DFT results

Within DFT (r2SCAN), NbTa2C3 [#71] is found to have a bulk modulus of 330 GPa.

Within DFT (r2SCAN), magnesium silicon nitride (MgSiN2) [#26] is found to have a bulk modulus of 186 GPa. Measurements on MgSiN2 (Pna21) find a bulk modulus of 184 GPa (powder).

Within r2SCAN+rVV10, Cd8K16Te15 [#1] is found to have a bulk modulus of 18 GPa.

VAl2O4 [#74] was studied in DFT (r2SCAN), where its bulk modulus equals 208 GPa.